DFT results

monoclinic RhCoNi2Ag2 in Cm was studied in DFT (r2SCAN) (remark: doubtful: it relaxed to a cell whose proportions differ from the given one's by over 8%), where its DOS within ~0.2 eV of E_F equals 0.802 states/eV per atom, its spin polarisation of the electronic states near the Fermi level equals -59.19 % and its maximum local spin moment equals 2.178 μB. chalcopyrite zinc tin diphosphide (under biaxial strain of +1% in the (110) plane) was studied in DFT (r2SCAN), where its elastic strain energy equals 2.156 meV/atom and its mean biaxial stress (tension positive) equals 1.570 GPa. tetragonal CoPt6Ni in P4/mmm was studied in HISS, where its DOS within ~0.2 eV of E_F equals 0.469 states/eV per atom, its spin polarisation of the electronic states near the Fermi level equals 7.74 % and its maximum local spin moment equals 2.532 μB. orthorhombic Zr2BN in Cmcm was studied in DFT (r2SCAN), where its B_0 equals 210 GPa. SiN2 in Pa-3 was studied in optB86b-vdW, where its conduction-band effective mass equals 0.67 m_e. Within PET-OMat-S (machine-learned potential), rhombohedral Ag5NiSn2 in R3m is found to have a C44 of 8.79 GPa, a Hill-averaged Poisson ratio of 0.440, a longitudinal wave velocity of the polycrystalline aggregate of 3.155 km s⁻¹, a S-wave velocity of the polycrystalline material of 1.037 km s⁻¹ and a Debye temperature (elastic) of 133.2 K. Within PBEsol+DMFT, hexagonal Ti4InN2S in P-6m2 (under biaxial strain of +1.2% in the (11-20) plane) is found to have a calculated band gap of 0.00 eV. monoclinic GeBr4 (tetrabromogermane) in C2/c (external pressure of 8 GPa) was studied in PET-OMat-S+D3(BJ) (machine-learned potential), where its average volume per atom equals 24.2 Å^3/atom. When GeBr4 (P21/c) at ambient pressure is measured, the volume is 34.68 Å³/atom (93 K, diffraction). Within DFT-PBEsol, tetragonal BaMgSbH in P4/nmm (remark: doubtful) is found to have a mean clamped-ion dielectric constant of 9.713 and a directionally averaged long-wavelength refractive index of 3.117. Within SOGGA, trigonal Pt2In3 in P-3m1 is found to have a DOS within ~0.2 eV of E_F of 0.251 states/eV per atom. cubic CrAl in Fd-3m (under biaxial strain of -1.5% in the (110) plane) was studied in DFT (r2SCAN), where its maximum local spin moment equals 2.746 μB, its element-resolved orbital moment for the most magnetic element equals -0.011 μB, its elastic strain energy equals 5.472 meV/atom and its mean biaxial stress (tension positive) equals -4.382 GPa. triclinic C10H14O4Pt in P-1 (under biaxial strain of -2.4% in the (001) plane) was studied in HSE06+D3 (remark: doubtful), where its hole effective mass m_h* harmonically averaged over directions equals 1.870 m_e.